| Formula | Symmetry | Method | V/N [Å³ per atom] | measured |
|---|---|---|---|---|
| Fe3PtNi2 | Cmmm | EAM (force field) | 11.5 | - |
| Si | C2/m | DFT (PBE) | 21.2 | Si (Fd-3m): volume 20.02 Å³/atom (diffraction) |